compound, symmetry, system, theory, mean atomic volume [A^3/atom], measured
Cd2S5SeTe2Zn6, "Cmm2, no. 35", -, Stillinger-Weber (force field), 24, -
Mg3SSe5Zn3, "Cm, no. 8", biaxially strained by +2.25% in the (001) plane, DFT (PBE), 25, -
Bi3SbTe6, "R3m, no. 160", -, MACE-MPA-0+D3(BJ) (machine-learned potential), 33, -
AgO2Sb, "Pmc2_1, no. 26", -, DFT-LDA, 14, -
W4S3Se3Te2, P3m1, -, rev-vdW-DF2, 21, -
Al2GaInN6Sc2, "C2, no. 5", pressure: 4 GPa, DFT (PBEsol), 10, -
HfO8Si2Sn, "I-4m2, no. 119", biaxially strained by +2% in the (110) plane, SevenNet-l3i5 (machine-learned potential), 11, -
cubic barium zirconate, "Pm-3m, no. 221", biaxially strained by -1.6% in the (110) plane, DFT (PBE), 15, unstrained BaZrO3 (Pm-3m): volume = 14.73 Å³/atom (diffraction)